Calculations on tetragonal CoMn2O4 (I4_1/amd) (start: r²SCAN) with G0W0 from r²SCAN yield a fundamental gap from single-shot GW on top of r²SCAN of 1.78 eV, a smallest same-spin direct gap from G0W0 on top of r²SCAN of 1.79 eV, an exchange splitting of the conduction band minimum from G0W0 on top of r2SCAN of 0.00 eV and a VBM spin splitting from G0W0 with an r2SCAN starting point of 0.00 eV.
Experimentally, MnNiO3 (rhombohedral, R-3) has a band gap of 2.2 eV (nanostructure, UV-visible absorption). Calculations on ilmenite-type MnNiO3 (R-3) (start: r²SCAN) with G0W0 from r²SCAN yield a fundamental gap from single-shot GW on top of r²SCAN of 2.42 eV, a smallest same-spin direct gap from G0W0 on top of r²SCAN of 2.48 eV, an exchange splitting of the conduction band minimum from G0W0 on top of r2SCAN of 0.11 eV and a VBM spin splitting from G0W0 with an r2SCAN starting point of 0.29 eV.
Calculations on GaCrO3 (R-3) (start: r²SCAN) with G0W0 from r²SCAN yield a fundamental gap from single-shot GW on top of r²SCAN of 4.47 eV, a smallest same-spin direct gap from G0W0 on top of r²SCAN of 4.49 eV, an exchange splitting of the conduction band minimum from G0W0 on top of r2SCAN of 0.00 eV and a VBM spin splitting from G0W0 with an r2SCAN starting point of 0.00 eV.
Calculations on ZrVO4 (P2/c) (start: r²SCAN) with G0W0 from r²SCAN yield a fundamental gap from single-shot GW on top of r²SCAN of 1.86 eV, a smallest same-spin direct gap from G0W0 on top of r²SCAN of 1.95 eV, an exchange splitting of the conduction band minimum from G0W0 on top of r2SCAN of 0.00 eV and a VBM spin splitting from G0W0 with an r2SCAN starting point of 0.00 eV.